hexagonal barium aluminum oxide (P6322, No. 182), +2.4% biaxial strain in the (0001) plane
functional: optPBE-vdW
volume per atom: 15.9 Å³ per atom
lab value: unstrained BaAl2O4 (P6322): volume 14.82 Å³/atom (diffraction)

cubic AgV3 (Pm-3m, No. 221)
functional: PBEsol
volume per atom: 13.9 Å³ per atom

monoclinic TaW2HfC4 (C2/m, No. 12)
functional: r2SCAN
volume per atom: 11.0 Å³ per atom

monoclinic AlGa2In3P6 (Pm, No. 6)
functional: PBEsol
volume per atom: 22.7 Å³ per atom

triclinic C9H3BCl4F2N2 (P-1, No. 2)
functional: HSE06+D3(BJ)
volume per atom: 13.9 Å³ per atom
lab value: volume 13.74 Å³/atom (90 K, diffraction)

stannite-type HgCu2GeS4, -2% uniaxial strain along [100]
functional: r2SCAN+D3(BJ)+SOC
volume per atom: 19.4 Å³ per atom
lab value: unstrained HgCu2GeS4 (I-42m): volume 19.84 Å³/atom (diffraction)

hexagonal Co2Nb (P63/mmc, No. 194), -1.5% biaxial strain in the (10-10) plane
functional: PBEsol
volume per atom: 12.0 Å³ per atom
lab value: unstrained Co2Nb (Fd-3m): volume 12.95 Å³/atom (diffraction)

dhcp Al (P63/mmc), +2.25% biaxial strain in the (0001) plane
functional: PBEsol
volume per atom: 16.7 Å³ per atom
lab value: unstrained Al (Fm-3m): volume 16.60 Å³/atom (diffraction)

NpTe (Fm-3m)
functional: r2SCAN
volume per atom: 30.9 Å³ per atom

rhombohedral ordered In2Se0.5S0.5 (R-3m, No. 166)
functional: r2SCAN
volume per atom: 26.5 Å³ per atom

Al2Ga2PAs3 (F-43m)
functional: r2SCAN
volume per atom: 22.2 Å³ per atom

hexagonal Mo2NbTiS8 (P-6m2, No. 187)
functional: HSE06+D3(BJ)
volume per atom: 17.3 Å³ per atom

monoclinic CdAuKS2 (P2/c, No. 13), -0.5% uniaxial strain along [100]
functional: r2SCAN
volume per atom: 26.1 Å³ per atom

tetragonal Bi2AlBa7O2 (I4/mmm, No. 139)
functional: PBEsol
volume per atom: 33.9 Å³ per atom

tetragonal BiNd2O2 (I4/mmm, No. 139)
functional: PBEsol
volume per atom: 21.0 Å³ per atom

monoclinic C6H10F6N2Si (P2/c, No. 13), at 4 GPa
functional: r2SCAN+D3(BJ)
volume per atom: 8.0 Å³ per atom
lab value: C6H10F6N2Si (P2/c) at ambient pressure: volume 9.40 Å³/atom (100 K, diffraction)

hexagonal TiZrGe (P-62m, No. 189), at 15 GPa
functional: PET-MAD-S 1.6 (machine-learned potential)
volume per atom: 16.8 Å³ per atom

cubic GaPdRhTi (F-43m, No. 216)
functional: OFR2
volume per atom: 14.3 Å³ per atom

orthorhombic Bi2GeO5 (Cmc21, No. 36), -2% biaxial strain in the (100) plane
functional: PBEsol
volume per atom: 14.1 Å³ per atom
lab value: unstrained Bi2GeO5 (Cmc21): volume 14.46 Å³/atom (diffraction)

Nb2CSb MAX phase
functional: AM05
volume per atom: 15.6 Å³ per atom

CsNa2As (Fm-3m)
functional: PBEsol
volume per atom: 28.1 Å³ per atom

monoclinic ZnBeSe2 (Cm, No. 8)
functional: HSE06
volume per atom: 20.0 Å³ per atom

Ti2ZnGa3 (Cmmm)
functional: HSE06
volume per atom: 15.3 Å³ per atom

NiAs-type BaO (P63/mmc), at 12 GPa
functional: PBEsol
volume per atom: 17.9 Å³ per atom

brookite titanium(IV) oxide (Pbca, No. 61), -1.5% biaxial strain in the (001) plane
functional: Buckingham (force field)
volume per atom: 10.4 Å³ per atom
lab value: unstrained TiO2 (Pbca): volume 10.72 Å³/atom (diffraction)

orthorhombic Al6W2Ti (C222, No. 21)
functional: PBEsol
volume per atom: 15.5 Å³ per atom

rhombohedral Al3GaBN5 (R3m, No. 160)
functional: PBEsol
volume per atom: 9.8 Å³ per atom

CH4N2O (P21212), at 2 GPa
functional: PBEsol+D3
volume per atom: 6.9 Å³ per atom

rhombohedral GeSi8C (R3m, No. 160), -4.5% uniaxial strain along [11-20]
functional: r2SCAN
volume per atom: 17.9 Å³ per atom

tetragonal PtCaBa (P4/nmm, No. 129)
functional: BLYP
volume per atom: 32.7 Å³ per atom

orthorhombic Sn2ZrHfAs2 (Pmma, No. 51)
functional: r2SCAN
volume per atom: 21.6 Å³ per atom

orthorhombic PtTaGe (Pnma, No. 62)
functional: PBEsol
volume per atom: 15.7 Å³ per atom